Calculated properties

r2SCAN predicts that In3Ce2Ge3 (P1) has an atomic volume of 25.3 Å^3/atom.
LDA gives IrAl3 (P63/mmc) a modulus of rigidity (G) of 52 GPa and a Young's modulus (Y) of 142 GPa.
r2SCAN gives Al2V (I41/amd) a B_0 of 135 GPa.
r2SCAN+rVV10 predicts that TlCsSiS3 (C2/m) has an atomic volume of 29.5 Å^3/atom.
r2SCAN predicts that Rb2C2O4 (Pbam) has a modulus of rigidity (G) of 12 GPa and a Young's modulus (Y) of 31 GPa.
r2SCAN gives the (001) surface of La3Mg4Si4 (Immm) a work function φ of 1.91 eV.
r2SCAN+rVV10 gives the (100) surface of NaCd3 (Fm-3m) a work function φ of 3.20 eV.
r2SCAN gives the (10-11) surface of Ti5VFe4 (R-3m) a surface energy σ of 2.42 J/m^2.
r2SCAN gives Sc3TlB (Pm-3m) an atomic volume of 20.4 Å^3/atom. Experiment gives it a volume of 18.47 Å³/atom (diffraction).
r2SCAN, of the electrons alone, at long wavelengths gives ScSbTe3 (Pnma) a refractive index anisotropy (Δn) of 0.352 and an index of refraction of 3.580.
r2SCAN predicts that the Ag2Mg2Li(151) surface (Cmcm) has a surface energy σ of 0.87 J/m^2.
r2SCAN+rVV10 gives HfAg4Te4 (I-42m) a calculated smallest direct gap of 1.08 eV.
phonons at Γ and the response to a field (r2SCAN) gives MgAg2SiSe4 (Pc) (temperature: 600, bands: hse06, carriers: electrons, doping: 19) a DC dielectric constant specified in the AMSET settings of 8.5 and an effective polar phonon energy of 25 meV.
HSE06 predicts that NbMg2N3 (C2/c) has a calculated smallest direct gap of 2.52 eV.
r2SCAN+rVV10 gives the SnCdAg2Te3S(001) surface (Cm) (remark: may be polar) a surface energy σ of 0.73 J/m^2.
r2SCAN gives NbRbO3 (P4mm) a calculated E_gap of 2.08 eV.
HSE06 gives Cd4OS3 (P-43m) a calculated E_gap of 1.41 eV.
r2SCAN+rVV10, from the Fermi surface gives SnPd2Ba (Pmmn) a direction-averaged plasma frequency of 4.13 eV.
G₀W₀@r2SCAN gives PtHf2 (I4/mmm) a G0W0 quasiparticle lifetime of electrons 2 eV above the Fermi level of 9.2 fs, an electron IMFP at 2 eV (G0W0) of 3.3 nm, an electron IMFP at 5 eV (G0W0) of 0.8 nm, a G0W0 hole lifetime at 2 eV of 3.2 fs and a hole λ_inel (2 eV, G₀W₀) of 1.4 nm.
full matrix elements in PBEsol, on HSE06's bands predicts that 3C-GaP (carriers: holes) has a μ_p (full-matrix-element calculation) of 260 cm2/V·s.
r2SCAN+U gives HfGeVO6 (P2/c) a magnetization M of 0.00 μB/atom.
r2SCAN0, of the electrons alone, at long wavelengths predicts that CaCdO2 (P4/mmm) has a refractive index anisotropy (Δn) of 0.005 and an index of refraction of 1.996.
optB86b-vdW predicts that AuGeTe (Pmn21) has a ρ_calc of 8.59 g/cm³, an energy relative to competing phases of 33 meV per atom and a density of states at the Fermi level of 0.34 per eV per atom.
r2SCAN predicts that the Al10Rh2Sr(100) surface (Cmcm) has a surface energy σ of 1.08 J/m^2.
r2SCAN gives argyrodite Ag8GeS6 a heat of formation of -0.23 eV/atom. Measurements on it find a formation enthalpy of -310 kJ/mol (298 K, EMF).
r2SCAN gives Cd3K2GeAs4 (Cm) a magnetization M of 0.00 μB/atom.
r2SCAN predicts that CuNiSc (Pnma) has a B_0 of 125 GPa.
r2SCAN+U gives rutile FeF2 an atomic volume of 12.3 Å^3/atom. Experimentally, it has a volume of 12.17 Å³/atom (diffraction).
r2SCAN, with independent particles predicts that RuLiO2 (Pnnm) has an extinction coefficient k of the film at 248 nm of 0.67 and an index of refraction of the film at 248 nm of 2.24.
DD-RSH-CAM with spin-orbit coupling gives AlZnON (P3m1) a calculated bandgap difference (lowest direct − fundamental, DD-RSH-CAM) of 0.00 eV.
r2SCAN+rVV10 predicts that AuInSe2 (R-3m) has a ρ_calc of 7.21 g/cm³, an energy relative to competing phases of 62 meV per atom and an atomization energy per atom of 3.32 eV/atom.
r2SCAN gives Mn3O6H (Pnma) an atomic volume of 9.4 Å^3/atom.